Computed values

Experimentally, Na2SiO3 (Cmc21) has a = 10.43, b = 6.02, c = 4.81 Å (diffraction, on the paper's own axes) and a density of 2.614 g/cm³. Na2SiO3 (Cmc21) was studied in DFT (r2SCAN), where its lattice constant a equals 10.50 Å, its lattice constant b equals 6.061 Å, its lattice constant c equals 4.788 Å, its density equals 2.661 g/cm³ and its mean distance to the nearest neighbour equals 1.841 Å.
CoPdK₃O₄ (Cmcm) was studied in PBE+U, where its lattice constant a equals 6.158 Å, its lattice constant b equals 9.399 Å and its lattice constant c equals 11.05 Å.
Within DFT (PBEsol), ordered SnS₁.₂₅Se₀.₇₅ (Cm) ([100] axis strained uniaxially by -1.6%) is found to have a lattice constant a of 12.56 Å, a lattice constant b of 7.595 Å, a lattice constant c of 7.370 Å, a density of 4.992 g/cm³, a mean distance to the nearest neighbour of 2.600 Å and a shortest distance from Sn to its first shell of neighbours of 2.564 Å.
A two-dimensional structure of ordered W₀.₅Mo₀.₅S₂ was studied in DFT (PBEsol), where its lattice constant a equals 3.144 Å, its lattice constant b equals 5.445 Å, its mean distance to the nearest neighbour equals 2.394 Å, its height between the outermost atoms equals 3.127 Å, its shortest distance from Mo to its first shell of neighbours equals 2.394 Å and its longest distance from Mo to its first shell of neighbours equals 2.399 Å.
Within DFT (PBE), GaCuPCl (I2₁2₁2₁) (-1.5% (001) biaxial strain) is found to have a lattice constant a of 5.564 Å, a lattice constant b of 5.702 Å, a lattice constant c of 10.83 Å, a density of 3.859 g/cm³, a mean distance to the nearest neighbour of 2.320 Å and a shortest distance from P to its first shell of neighbours of 2.213 Å.
ordered Sc₀.₆Ga₀.₂Al₀.₂N (I4mm) was studied in DFT (r2SCAN), where its lattice constant a equals 3.111 Å, its lattice constant c equals 21.84 Å, its density equals 4.740 g/cm³, its mean distance to the nearest neighbour equals 2.127 Å, its shortest distance from Al to its first shell of neighbours equals 2.078 Å and its longest distance from Al to its first shell of neighbours equals 2.200 Å.
TiPt3S6Se2 (P3m1) (-1.2% biaxial strain in the (0001) plane) was studied in PBE+D3(BJ), where its lattice constant a equals 3.537 Å, its lattice constant c equals 20.38 Å, its density equals 7.396 g/cm³, its mean distance to the nearest neighbour equals 2.420 Å, its shortest distance from Se to its first shell of neighbours equals 2.470 Å and its longest distance from Se to its first shell of neighbours equals 2.476 Å.
Experimentally, PdAs2 (pyrite, Pa-3) has a density of 7.93 g/cm³ (single crystal, calculated from the measured unit cell). PdAs₂ (I4/mmm) was studied in PBE+D3(BJ), where its lattice constant a equals 2.989 Å, its lattice constant c equals 11.41 Å, its density equals 8.352 g/cm³, its mean distance to the nearest neighbour equals 2.705 Å, its shortest distance from Pd to its first shell of neighbours equals 2.705 Å and its longest distance from Pd to its first shell of neighbours equals 2.989 Å.
TiSiC₂ (R3m) ([0001] axis strained uniaxially by -1%) was studied in DFT (PBE), where its lattice constant a equals 3.199 Å, its lattice constant c equals 15.95 Å, its density equals 3.523 g/cm³, its mean distance to the nearest neighbour equals 1.933 Å, its shortest distance from Si to its first shell of neighbours equals 1.899 Å and its longest distance from Si to its first shell of neighbours equals 1.934 Å.
Within DFT (PBEsol), Ta5SbAs3 (Cm) is found to have a lattice constant a of 13.97 Å, a lattice constant b of 3.405 Å, a lattice constant c of 9.717 Å, a density of 12.45 g/cm³, a mean distance to the nearest neighbour of 2.655 Å and a β of the conventional cell of 133.8 °.
Within PBE+D3(BJ), Pt2SSe3 (Cm) (+0.8% biaxial strain in the (100) plane) is found to have a lattice constant a of 11.47 Å, a lattice constant b of 3.753 Å, a lattice constant c of 6.500 Å, a density of 9.488 g/cm³, a mean distance to the nearest neighbour of 2.476 Å and a shortest distance from S to its first shell of neighbours of 2.425 Å.
Sc₃Y₂N₅ (C2/m) ([100] axis strained uniaxially by -1.6%) was studied in DFT (PBEsol), where its lattice constant a equals 10.70 Å, its lattice constant b equals 3.282 Å, its lattice constant c equals 8.021 Å, its density equals 5.153 g/cm³, its mean distance to the nearest neighbour equals 2.262 Å and its shortest distance from N to its first shell of neighbours equals 2.238 Å.
In experiments on TiSi2 (Cmcm), a = 3.55, b = 13.49, c = 3.55 Å (film, X-ray diffraction, on the paper's own axes). In experiments on unstrained TiSi2 (C49, Cmcm), the density is 3.9 g/cm³. Within DFT (PBE), C49 TiSi₂ (Cmcm) ([010] axis strained uniaxially by -2%) is found to have a lattice constant a of 3.566 Å, a lattice constant b of 13.31 Å, a lattice constant c of 3.591 Å, a density of 4.056 g/cm³, a mean distance to the nearest neighbour of 2.510 Å and a shortest distance from Ti to its first shell of neighbours of 2.591 Å.
PtNi3GeSi3 (Pm) (+3% biaxial strain in the (010) plane) was studied in DFT (PBEsol), where its lattice constant a equals 5.425 Å, its lattice constant b equals 3.286 Å, its lattice constant c equals 5.903 Å, its density equals 8.334 g/cm³, its mean distance to the nearest neighbour equals 2.334 Å and its shortest distance from Ge to its first shell of neighbours equals 2.317 Å.
InScN2 (Pna21) was studied in DFT (PBEsol), where its lattice constant a equals 6.115 Å, its lattice constant b equals 7.048 Å, its lattice constant c equals 5.481 Å, its density equals 5.280 g/cm³, its mean distance to the nearest neighbour equals 2.105 Å and its shortest distance from In to its first shell of neighbours equals 2.158 Å.
Within DFT (PBEsol), ordered MgSn₀.₅Ge₀.₅O₃ (Cm) (-1.5% (100) biaxial strain) is found to have a lattice constant a of 12.97 Å, a lattice constant b of 3.101 Å, a lattice constant c of 5.905 Å, a density of 4.786 g/cm³, a mean distance to the nearest neighbour of 1.865 Å and a shortest distance from Ge to its first shell of neighbours of 1.713 Å.
Within DFT (r2SCAN), ZnBeSTe (Cm) (-1.6% (001) biaxial strain) is found to have a lattice constant a of 12.49 Å, a lattice constant b of 3.840 Å, a lattice constant c of 6.899 Å, a density of 4.760 g/cm³, a mean distance to the nearest neighbour of 2.253 Å and a shortest distance from S to its first shell of neighbours of 2.104 Å.
ordered Hg₀.₅Cd₀.₅S₀.₅Te₀.₅ (R3m) (P = 2 GPa) was studied in DFT (r2SCAN), where its lattice constant a equals 4.361 Å, its lattice constant c equals 21.38 Å, its density equals 6.685 g/cm³, its mean distance to the nearest neighbour equals 2.595 Å and its mean distance from the Cd site to its first shell of neighbours equals 2.504 Å.
ReNbB (Fmmm) was studied in DFT (PBE), where its lattice constant a equals 4.845 Å, its lattice constant b equals 7.772 Å, its lattice constant c equals 8.008 Å, its density equals 12.77 g/cm³, its mean distance to the nearest neighbour equals 2.389 Å and its shortest distance from Nb to its first shell of neighbours equals 2.421 Å.
NbTa₂N₃ (Imm2) was studied in DFT (r2SCAN), where its lattice constant a equals 5.828 Å, its lattice constant b equals 9.033 Å, its lattice constant c equals 5.215 Å, its density equals 12.02 g/cm³, its mean distance to the nearest neighbour equals 2.080 Å and its shortest distance from Ta to its first shell of neighbours equals 2.036 Å.
Experiment gives AlFe3 (Fm-3m) a density of 6.7 g/cm³. L12 AlFe₃ (ferromagnetic order) was studied in DFT (PBEsol), where its lattice constant a equals 3.613 Å, its density equals 6.847 g/cm³ and its mean distance to the nearest neighbour equals 2.555 Å.
Measurements on LiCl (Fm-3m) at ambient pressure find a density of 2.068 g/cm³ (single crystal, 295 K). Measurements on LiCl (cF8, Fm-3m) at ambient pressure find a = 5.13 Å. rocksalt LiCl (Fm3̄m) (P = 1.5 GPa) was studied in DFT (r2SCAN), where its lattice constant a equals 5.025 Å, its density equals 2.219 g/cm³, its mean distance to the nearest neighbour equals 2.513 Å, its shortest distance from Li to its first shell of neighbours equals 2.513 Å, its longest distance from Li to its first shell of neighbours equals 2.513 Å and its change in volume equals -3.839 %.
In experiments on unstrained TiO2 (akaogiite, P21/c), the density is 4.72 g/cm³. baddeleyite-type TiO₂ (-0.8% (001) biaxial strain) was studied in DFT (PBEsol), where its lattice constant a equals 4.745 Å, its lattice constant b equals 4.828 Å, its lattice constant c equals 5.030 Å, its density equals 4.670 g/cm³, its mean distance to the nearest neighbour equals 1.903 Å and its shortest distance from O to its first shell of neighbours equals 1.860 Å.
As measured, NiAs (P63/mmc) has a = 3.619, c = 5.025 Å (nickeline) and a density of 7.8 g/cm³ (nickeline, printed as specific gravity). nickeline (NiAs) (P63/mmc) was studied in DFT (PBE), where its lattice constant a equals 3.650 Å, its lattice constant c equals 5.038 Å, its density equals 7.634 g/cm³ and its mean distance to the nearest neighbour equals 2.455 Å.
Within rev-vdW-DF2, InCrBr3 (P21/c) (-1.5% biaxial strain in the (001) plane) is found to have a lattice constant a of 4.062 Å, a lattice constant b of 14.57 Å, a lattice constant c of 9.454 Å, a density of 4.838 g/cm³, a mean distance to the nearest neighbour of 2.663 Å and a shortest distance from Cr to its first shell of neighbours of 2.502 Å.
Pd2Ni2SiGe3 (Pm) (+2% biaxial strain in the (001) plane) was studied in DFT (PBEsol), where its lattice constant a equals 5.611 Å, its lattice constant b equals 3.545 Å, its lattice constant c equals 5.796 Å, its density equals 8.301 g/cm³, its mean distance to the nearest neighbour equals 2.372 Å and its shortest distance from Pd to its first shell of neighbours equals 2.446 Å.
Within DFT (PBEsol), AlCo₂CuO₄ (C2/m) is found to have a lattice constant a of 11.50 Å, a lattice constant b of 2.837 Å, a lattice constant c of 4.885 Å, a density of 5.732 g/cm³, a mean distance to the nearest neighbour of 1.875 Å and a β of the conventional cell of 98.09 °.
In experiments on unstrained HgSe (tiemannite, F-43m), the density is 8.2 g/cm³. In experiments on unstrained HgSe (zinc blende, F-43m), a = 6.074 Å. Within DFT (PBE), tiemannite (HgSe) (+1.2% (111) biaxial strain) is found to have a lattice constant a of 6.291 Å, a density of 7.461 g/cm³, a mean distance to the nearest neighbour of 2.716 Å, a shortest distance from Hg to its first shell of neighbours of 2.716 Å, a longest distance from Hg to its first shell of neighbours of 2.727 Å and a strain normal to the (111) plane of -0.960 %.
Within DFT (r2SCAN), MoHfN₂ (P3̄m1) is found to have a lattice constant a of 2.959 Å, a lattice constant c of 5.752 Å, a density of 11.52 g/cm³ and a mean distance to the nearest neighbour of 2.229 Å.
RuHfPb₂O₆ (P4/mmm) (P = 6 GPa) was studied in DFT (PBE), where its lattice constant a equals 4.030 Å, its lattice constant c equals 8.080 Å, its density equals 9.997 g/cm³, its mean distance to the nearest neighbour equals 2.160 Å, its shortest distance from Ru to its first shell of neighbours equals 1.969 Å and its longest distance from Ru to its first shell of neighbours equals 2.015 Å.
WGeSi (P4mm) was studied in DFT (PBEsol), where its lattice constant a equals 3.254 Å, its lattice constant c equals 16.03 Å, its density equals 11.14 g/cm³ and its mean distance to the nearest neighbour equals 2.617 Å.
Within DFT (PBEsol), ordered PtGe₀.₂₅Si₀.₇₅ (Pm) ([100] axis strained uniaxially by +2%) is found to have a lattice constant a of 5.742 Å, a lattice constant b of 3.596 Å, a lattice constant c of 5.933 Å, a density of 12.70 g/cm³, a mean distance to the nearest neighbour of 2.437 Å and a shortest distance from Ge to its first shell of neighbours of 2.509 Å.